Formula  Space group  System  Functional  Result  experiment
La2BeAs2Te  P-6m2  -  r2SCAN  mean electron mass 0.71 m_e  -
L12 PtCo3  -  at 10 GPa  PBEsol  lattice constant a 3.559 Å; density 13.70 g/cm³; mean distance to the nearest neighbour 2.517 Å; shortest distance from Pt to its first shell of neighbours 2.517 Å; longest distance from Pt to its first shell of neighbours 2.517 Å; change in volume -3.723 %  PtCo3 (Pm-3m) at ambient pressure: a = 3.664 Å
tungsten trioxide (WO3)  Cmcm  -1% uniaxial strain along [100]  HSE06@PBE  calculated smallest direct gap 3.154 eV  unstrained WO3 (P21/c): smallest direct gap = 3.5 eV (direct optical gap, photoelectrochemical)
AlCo2W  P4/mmm  -  r2SCAN  energy of formation -0.19 eV/atom  -
tin monoxide (SnO)  Cmc21  at 1.5 GPa  PBE+D3(BJ)  longest distance from O to its first shell of neighbours 2.415 Å; change in volume -4.698 %  -
BiSbSe2Te  R3m  -  PBE+D3(BJ)  density 7.087 g/cm³; mean distance to the nearest neighbour 2.946 Å; lattice constant a 4.169 Å; lattice constant c 28.79 Å; mean distance from the Bi site to its 6 nearest neighbours 2.962 Å  a = 4.16, c = 29.41 Å (powder XRD of crushed crystals)
ordered Hf0.5Zr0.5N  P-6m2  +2.4% biaxial strain in the (0001) plane  PBE  volume 12.4 Å³/atom  -
titanium disulfide (TiS2)  -  2D form  r2SCAN  electron affinity 5.77 eV  -
ReSnS2Se2  P3m1  -  PBE+D3(BJ)  energy of formation -0.16 eV/atom  -
ordered In0.5Al0.5N  R-3m  +1% biaxial strain in the (0001) plane  PBEsol  energy relative to the unstrained cell 3.064 meV/atom; mean in-plane stress, positive in tension 4.856 GPa  -
CoC2N2S2  -  2D form  r2SCAN+rVV10  net moment 0.14 μB/atom  -
A-lanthanum oxide  -  -2% biaxial strain in the (0001) plane  PBE  mean electronic relative permittivity 4.773  unstrained La2O3 (P-3m1): electronic permittivity = 4 (refractive index squared)